First-principles data

According to GGA-PBEsol, AuAg2In in P-6m2, #187 has a product of resistivity and electron mean free path along the c direction of 12.46 10⁻¹⁶ Ω m², a ν_VRH of 0.383, a speed of sound (longitudinal, polycrystalline) of 3.400 km s⁻¹, a polycrystalline transverse sound velocity of 1.480 km s⁻¹ and a Θ_D (elastic) of 189.3 K.
At the PET-OMat-S+D3(BJ) (machine-learned potential) level, NiSi3P4 in I-42m, #121 (-3% (001) biaxial strain) shows a mean phonon thermal conductivity κ_ph at a temperature of 300 K of 29.69 W/mK, a lattice thermal conductivity perpendicular to the c axis at room temperature of 29.68 W/mK, a κ_ph ∥ c at room temperature of 29.71 W/mK and an average κ_L at room temperature (isotopically pure) of 30.44 W/mK. Experiment gives unstrained NiSi3P4 (I-42m) a thermal conductivity of 10 W/(m K) (polycrystal, 300 K, PPMS thermal transport option).
At the GGA-PBEsol level, InAlPAs in P3m1, #156 (+1.2% (0001) biaxial strain) shows a strain perpendicular to the (0001) plane of -0.605 %.
At the GGA-PBEsol level, GaAl3N4 in P-4m2 (+2% uniaxial strain along [001]) shows a polycrystalline transverse sound velocity of 5.366 km s⁻¹ and a Θ_D (elastic) of 803.5 K.
At the PET-OMAD-S (machine-learned potential) level, face-centered cubic palladium (under 8 GPa pressure) shows an atomic volume of 14.0 Å3/atom. Experimentally, Pd (Fm-3m) at ambient pressure has a volume of 14.75 Å³/atom (diffraction).
According to LAK, ScGaN2 in R-3m has a directional harmonic mean hole mass ⟨1/m_h*⟩⁻¹ of 0.683 m0.
According to HSE06@PBE, cadmoselite (cadmium selenide) (under 4 GPa pressure) has a calculated electronic band gap of 1.60 eV. Measurements on CdSe (hexagonal, P63mc) at ambient pressure find a band gap of 1.74 eV.
At the optB86b-vdW level, AlB2-type zirconium diboride in P6/mmm, #191 (+1% (10-10) biaxial strain) shows a density of states N(E) averaged over approximately E_F ± 0.2 eV of 0.104 states/eV per atom, a total energy per atom referenced to zero strain of 3.584 meV atom⁻¹ and a ⟨σ_∥⟩ (tension positive) of 5.698 GPa.
At the PET-OMAD-S (machine-learned potential) level, SiGeO4 in I41md shows an atomic volume of 8.6 Å3/atom.
At the GGA-PBEsol level, PtAgCu2 in I-4m2, #119 shows a softest optical mode frequency at q = 0 (negative if unstable) of 135.0 cm⁻¹, a phonon resistivity ρ_ph perpendicular to c at room temperature of 3.383 μΩ cm, a phonon-limited electrical resistivity ρ_c at room temperature of 3.364 μΩ cm, an electron-phonon coupling parameter of 0.128 and an average distance an electron travels between collisions at room temperature of 29.30 nm.
At the GGA-PBEsol level, GaAlBAs3 in P3m1 (remark: doubtful: the gap is so narrow that the bands may be inverted) shows a directional harmonic mean hole mass ⟨1/m_h*⟩⁻¹ of 0.137 m0.
At the GGA-PBEsol level, ScAu2Mg in Fm-3m, #225 shows an elastic stiffness c44 of 55.24 GPa, a ν_VRH of 0.341, a speed of sound (longitudinal, polycrystalline) of 3.858 km s⁻¹, a polycrystalline transverse sound velocity of 1.894 km s⁻¹ and a Θ_D (elastic) of 241.6 K.
At the r2SCAN meta-GGA level, Zr2CN in P4/mmm shows a density of states N(E) averaged over approximately E_F ± 0.2 eV of 0.237 states/eV per atom and an average band velocity magnitude at E_F of 8.529 10⁵ m/s.
At the GGA-PBEsol level, hexagonal titanium diboride (remark: without LO-TO splitting) shows a highest optical phonon frequency at Γ of 903 cm⁻¹.
According to AM05, hexagonal close-packed titanium (-0.8% (0001) biaxial strain) has an atomic volume of 16.6 Å3/atom. Measurements on unstrained Ti (P63/mmc) find a volume of 17.66 Å³/atom (diffraction).
According to GGA-PBEsol, Ca2MgC3N6 in C2/m has a speed of sound (longitudinal, polycrystalline) of 6.887 km s⁻¹, a polycrystalline transverse sound velocity of 3.089 km s⁻¹ and a Θ_D (elastic) of 440.9 K.